{"compound": "epsilon-FeSi", "space_group": "P213", "observed": "highest zone-centre phonon 454 cm⁻¹ (cubic B20, single crystal, 4 K, far-infrared reflectivity)", "method": "PET-OMAD-S (machine-learned potential)", "remark": "without LO-TO splitting", "maximum zone-center phonon frequency (no LO-TO splitting) [cm-1]": 467}
{"compound": "Hf1 N2 W1", "space_group": "P-6m2, no. 187", "method": "SevenNet-0 (machine-learned potential)", "shear modulus (VRH average) [GPa]": 113.5, "Hill-averaged Young's modulus [GPa]": 315.4, "c11 [GPa]": 628.4, "c12 [GPa]": 372.4, "c13 [GPa]": 352.4, "c33 [GPa]": 933.4}
{"compound": "Al2 As3 Ga1", "space_group": "P3m1, no. 156", "method": "PET-OMAD-S (machine-learned potential)", "mean atomic volume [Å^3/atom]": 23}
{"compound": "antifluorite potassium telluride", "method": "LDA", "calculated E_g [eV]": 2.1}
{"compound": "AlB2-type zirconium diboride", "method": "PBE", "mean density of states in a window of roughly ±0.2 eV centred on E_F [states/eV per atom]": 0.103}
{"compound": "L12 Pd₃Sn", "space_group": "Pm-3m, no. 221", "method": "PBEsol", "longitudinal acoustic velocity (polycrystalline average) [km s⁻¹]": 4.822, "polycrystalline shear wave velocity [km s⁻¹]": 2.415, "Debye temperature from elastic wave velocities [K]": 322.1}
{"compound": "rock-salt SrO", "space_group": "Fm-3m", "observed": "band gap 5.7 eV", "method": "PBE", "calculated E_g [eV]": 3.3}
{"compound": "WPtSi", "space_group": "F-43m", "method": "RPBE", "mean density of states in a window of roughly ±0.2 eV centred on E_F [states/eV per atom]": 1.250, "average v_F [10⁵ m/s]": 2.706}
{"compound": "Li3As", "space_group": "P63/mmc", "system": "on the lattice of Li3P", "method": "B3LYP", "calculated E_g [eV]": 1.8}
{"compound": "Ag2 Ge2 Sr1", "space_group": "I4/mmm, no. 139", "observed": "volume 21.49 Å³/atom (diffraction)", "method": "LDA", "mean atomic volume [Å^3/atom]": 20}
{"compound": "WC-type niobium nitride", "system": "+1% uniaxial strain along [11-20]", "observed": "unstrained NbN (P-6m2): volume 10.44 Å³/atom (diffraction)", "method": "r2SCAN", "mean atomic volume [Å^3/atom]": 11}
{"compound": "RbLaO2", "space_group": "R-3m", "system": "at 7.5 GPa", "method": "PBEsol", "softest optical mode frequency at q = 0 (negative if unstable) [cm-1]": 80.44, "Tr(κ_L)/3 at 300 K [W/m·K]": 7.079, "lattice thermal conductivity perpendicular to the c axis at 300 K [W/m·K]": 8.266, "c-axis lattice thermal conductivity at 300 K [W/m·K]": 4.705, "lattice thermal conductivity (κ_xx + κ_yy + κ_zz)/3 at 300 K with one isotope per element [W/m·K]": 7.122}
{"compound": "Na3 Se4 V1", "space_group": "I-43m, no. 217", "method": "PBEsol", "mean atomic volume [Å^3/atom]": 24}
{"compound": "hcp Y", "space_group": "P63/mmc", "system": "-1.5% biaxial strain in the (11-20) plane", "observed": "unstrained Y (P63/mmc): volume 33.18 Å³/atom (diffraction)", "method": "PBE", "mean atomic volume [Å^3/atom]": 32}
{"compound": "WV2", "space_group": "Fd-3m", "method": "PBEsol", "remark": "without LO-TO splitting", "maximum zone-center phonon frequency (no LO-TO splitting) [cm-1]": 459}
{"compound": "cubic KTO", "observed": "band gap 3.6 eV (perovskite)", "method": "GW (G0W0@LDA)", "calculated E_g [eV]": 3.6}